Task: estimate the optB86b-vdW result for Ge5Sb2Te5 (space group Cm).
Answer: calculated smallest direct band-gap energy Eg,dir 0.48 eV

Q: What does r2SCAN meta-GGA give for SrTa2O9B2 (space group R32)?
A: The magnetic moment per atom is 0.00 Bohr magnetons per atom.

Q: What does r2SCAN meta-GGA give for AuRbTeO6 (space group Imma)?
A: The magnetic moment per atom is 0.00 Bohr magnetons per atom.

Task: estimate the HSE06 hybrid DFT result for BeBa2F6 (space group P-3m1).
Answer: magnetic moment per atom 0.00 Bohr magnetons per atom

Q: What does HSE06 hybrid DFT give for Be2B2O3 (space group I41/amd)?
A: The calculated smallest direct band-gap energy Eg,dir is 0.58 eV.

Task: estimate the r2SCAN+U+rVV10 result for Mo2Cs3Cl9 (space group P-3m1).
Answer: calculated smallest direct band-gap energy Eg,dir 3.29 eV

Task: estimate the r2SCAN meta-GGA result for Mg2Rh3Pt (space group P4/mmm).
Answer: formation energy per atom -0.40 eV/atom

Task: estimate the DFT (PBE) result for OsTa2 (space group I4/mmm).
Answer: theoretical density 18.14 g/cm3, decomposition energy (negative if stable) 40 meV atom⁻¹, cohesive energy 8.51 eV/atom and electronic density of states at the Fermi level N(EF) 0.70 per eV per atom

Task: estimate the PBE+U result for NbNiBa2O6 (space group R-3m).
Answer: formation energy per atom -2.65 eV/atom

Q: What does a Pourbaix diagram (r2SCAN+U, with tabulated energies of ions and oxides) give for Fe2CuNa3O6 (space group P-3m1) (pH: 14)?
A: The aqueous decomposition free energy ΔG_pbx at 1.23 V and pH 14 is 0.18 eV/atom, the fraction of non-O, non-H atoms dissolved or released as gas at pH 14 and 1.23 V is 67 % and the V(O-containing solid products)/V(parent) at pH 14, E = 1.23 V is 0.4.

Q: What does r2SCAN+rVV10 give for HfRb2OF4 (space group Pnma)?
A: The theoretical density is 5.31 g/cm3, the decomposition energy (negative if stable) is -24 meV atom⁻¹ and the cohesive energy is 5.43 eV/atom.

Task: estimate the HSE06 hybrid DFT result for EuZrB2O6 (space group R-3).
Answer: Eg (HSE06) 2.65 eV

Q: What does HSE06 hybrid DFT give for RbTlBi2S4 (space group R-3m)?
A: The calculated smallest direct band-gap energy Eg,dir is 1.24 eV.

Q: What does a learned potential, on a structure that the potential relaxed and DFT didn't give for Na2LiBiF6 (space group Pmmn)?
A: The V_MLIP (MLIP-relaxed geometry, not DFT-relaxed) is 11.99 Å³/atom, the ΔEf with both energy and relaxation from an ML potential instead of DFT is -2.767 eV/atom and the ΔE_MLIP vs. competing phases (MLIP-relaxed, not DFT-relaxed) is 32 meV atom⁻¹.

Task: estimate the DFT (PBE) result for tetragonal Pt2Si.
Answer: modulus of rigidity 67.6 GPa and E 183 GPa

Task: estimate the r2SCAN meta-GGA result for IrNi (space group P4/mmm).
Answer: cohesive energy 5.83 eV/atom